First-principles data

Calculations on BiSbSTe<sub>2</sub> (space group R3m) with LDA yield a theoretical direct band gap of 0.484 eV.
Calculations on the pyrite-type CdS<sub>2</sub>(001) surface (space group Pa-3) (thickness t = 6.3 Å) with HSE06@PBE yield a theoretical direct band gap of 2.566 eV.
With HSE06@PBE, we obtain for the Na<sub>3</sub>Li<sub>3</sub>Sb<sub>2</sub>(11-20) surface (space group P3m1) (thickness t = 12.7 Å) a theoretical direct band gap of 1.361 eV.
With HSE06@PBE, we obtain for a two-dimensional structure of beta-ZrI<sub>2</sub> (1 ML) a theoretical direct band gap of 0.891 eV. Experimentally, bulk ZrI2 (β (WTe2 type), Pmn21) has a band gap of 0.1 eV (approximate, electrical).
With SCAN, we obtain for the (100) surface of Ga2AlP3 (space group Imm2) (5.8 Å film) a theoretical direct band gap of 0.938 eV.
With LAK, we obtain for ScAlN<sub>2</sub> (space group C2/m) a theoretical direct band gap of 2.432 eV.
With PBE0@PBE, we obtain for the (010) surface of SrMgF4 (space group Cmc21) (22.1 Å film) a theoretical direct band gap of 9.238 eV.
With HSE06@PBE, we obtain for the wurtzite CdS(11-20) surface (space group P6<sub>3</sub>mc) (thickness t = 12.6 Å) a theoretical direct band gap of 2.465 eV. Experiment gives bulk CdS (hexagonal, P63mc) a band gap of 2.42 eV.
Calculations on CdZnTe<sub>2</sub> (space group P3m1) with r2SCAN+D3(BJ) yield a theoretical direct band gap of 1.230 eV.
Calculations on the (11-20) surface of Si3CGe2 (space group P3m1) (3.6 Å film) with PBE yield a theoretical direct band gap of 0.727 eV.
Calculations on a two-dimensional structure of 3R-MoS<sub>2</sub> (1 ML) with LAK yield a theoretical direct band gap of 1.772 eV.
Calculations on the CaMg<sub>2</sub>Sb<sub>2</sub>(10-11) surface (space group P-3m1) (thickness t = 14.2 Å) with HSE06 yield a theoretical direct band gap of 1.686 eV.
Calculations on the (10-10) surface of wurtzite ZnO (space group P63mc) (8.4 Å film) with PBE yield a theoretical direct band gap of 1.031 eV. As measured, bulk ZnO (wurtzite, P63mc) has a band gap of 3.37 eV (bulk).
With HSE06@PBE, we obtain for the SrFCl(11-20) surface (space group P6<sub>3</sub>/mmc) (thickness t = 4.1 Å) a theoretical direct band gap of 7.202 eV.
With LDA, we obtain for a sheet of PtAsF (space group P3m1) (2 layers) (remark: doubtful: the gap is so narrow that the bands may be crossed or inverted) a theoretical direct band gap of 0.458 eV.
Calculations on Ge<sub>2</sub>PBr (space group Pmn2<sub>1</sub>) with GLLB-SC yield a theoretical direct band gap of 1.841 eV.
With revPBE, we obtain for the monoclinic AlNbO<sub>4</sub>(100) surface (thickness t = 17.5 Å) a theoretical direct band gap of 3.247 eV.
With PBE, we obtain for the (100) surface of Rb2S3 (space group Cmc21) (7.4 Å film) a theoretical direct band gap of 1.692 eV.
Calculations on the La<sub>4</sub>N<sub>2</sub>Se<sub>3</sub>(100) surface (space group Pnnm) (thickness t = 14.4 Å) with HSEsol yield a theoretical direct band gap of 1.149 eV.
Calculations on the zinc-blende InN(110) surface (thickness t = 16.1 Å) with PBE+rVV10L yield a theoretical direct band gap of 0.241 eV. In the lab, bulk InN (zincblende, F-43m) shows a band gap of 0.61 eV (direct).
With HSEsol, we obtain for the NaZnP(100) surface (space group P4/nmm) (thickness t = 8.0 Å) a theoretical direct band gap of 1.380 eV.
With HSE03, we obtain for the (11-20) surface of Be3CdS3Se (space group R3m) (7.2 Å film) a theoretical direct band gap of 3.097 eV.
With r2SCAN, we obtain for the TiSiO<sub>4</sub>(010) surface (space group Cmmm) (thickness t = 15.7 Å) a theoretical direct band gap of 1.261 eV.
With LDA, we obtain for a two-dimensional structure of Sb<sub>4</sub>SeTe<sub>5</sub> (space group C2/m) (thickness of 2 layers) a theoretical direct band gap of 0.404 eV.
With BLYP, we obtain for the In<sub>2</sub>PAs(11-20) surface (space group P3m1) (thickness t = 6.3 Å) a theoretical direct band gap of 1.313 eV.
With HSE06@PBE, we obtain for a thin (110)-oriented layer of CdSe (thickness ≈ 13 Å) a theoretical direct band gap of 1.807 eV.
Calculations on a two-dimensional structure of WMoS<sub>2</sub>Se<sub>2</sub> (space group Cm) (1 ML) with LDA yield a theoretical direct band gap of 1.499 eV. As measured, WMoS2Se2 (alloy, P63/mmc) has an optical gap of 1.74 eV (nanostructure, UV-Vis absorbance).
With HSEsol, we obtain for a (001) film of SiO2 (about 9 Å thick, with S for the outermost O) a theoretical direct band gap of 4.102 eV.
With rVV10, we obtain for a two-dimensional structure of PtS<sub>2</sub> (space group P-3m1) (thickness of 2 layers) a theoretical direct band gap of 1.205 eV.
Calculations on MgCdSe<sub>2</sub> (space group R3m) with HSE06 yield a theoretical direct band gap of 2.342 eV.
With HSE06@PBE, we obtain for Bi<sub>2</sub>Sb<sub>2</sub>Se<sub>3</sub>Te<sub>3</sub> (space group Cm) a theoretical direct band gap of 1.095 eV.
Calculations on the Si(001) surface (H-capped slab of thickness 14.9 Å) with HSE06@PBE yield a theoretical direct band gap of 1.592 eV. When bulk Si (diamond, Fd-3m) is measured, the smallest direct gap is 3.4 eV (approximate).